- minrecordite (ZnCaC₂O₆): HSE06@PBE calculated electronic band gap 6.21 eV
- BiF₅ in I4/m: PBE+D3(BJ) (remark: doubtful) atomic volume 16.1 Å³/atom [experiment: volume = 15.26 Å³/atom (diffraction)]
- CsCNS in Pnma, (100) surface, 8.2 Å film: DFT (r2SCAN) mean distance to the closest neighbouring atom 1.793 angstrom, extent of the slab's atomic coordinates along the surface normal 7.563 angstrom, minimum nearest-neighbour distance 1.179 angstrom
- As₂Se₂S in C2/m: PBE+D3(BJ) calculated density 5.117 g/cc, mean distance to the closest neighbouring atom 2.504 angstrom, a 13.00 angstrom, unit-cell parameter b 3.681 angstrom, c-axis length 9.263 angstrom, angle between the a and c axes of the conventional cell 95.69 °
- SnGeO4 in Pmn21, neutral O vacancy (next to 3 Sn), 24-atom cell, from the pure elements: DFT-PBE (remark: doubtful: it includes the strain energy of another functional's geometry) energy of formation 3.33 eV
- AlInAsSb in P3m1, substitutional Ge on the Sb site (Ge_{Sb}), 1/9 substitution: DFT-PBEsol electronic DOS in a window of about ±0.4 eV centered on the Fermi energy 0.106 states/eV per atom
- Ba2HfZrO6 in P4/mmm: PET-OMat-S (machine-learned potential) atomic volume 15.0 Å³/atom
- W₃V(010) in Cmmm, d_slab = 8.9 Å: DFT (LDA) work function φ 4.72 eV
- GeSi₂ in P3m1, neutral vacant Ge site (Va_{Ge}) (next to 4 Ge), 36-atom host supercell: DFT (LDA) (remark: doubtful) cell spin magnetic moment 0.138 μ_B, maximum spin magnetic moment on a single atom 0.013 μ_B
- AgCo(11-20) in P-6m2, d_slab = 6.7 Å: DFT-PBEsol electronic DOS in a window of about ±0.2 eV centered on the Fermi energy 1.137 states/eV per atom, spin polarization ratio near the Fermi energy -76.64 %, maximum spin magnetic moment on a single atom 1.774 μ_B
- MoNbTi₂N₄ in P-3m1, neutral vacant N site (Va_{N}) (next to 3 Nb and 3 Ti), 32-atom host supercell: AM05 electronic DOS in a window of about ±0.4 eV centered on the Fermi energy 0.584 states/eV per atom
- HfZrN2I2 in R3m: PBE+D3(BJ) calculated electronic band gap 0.78 eV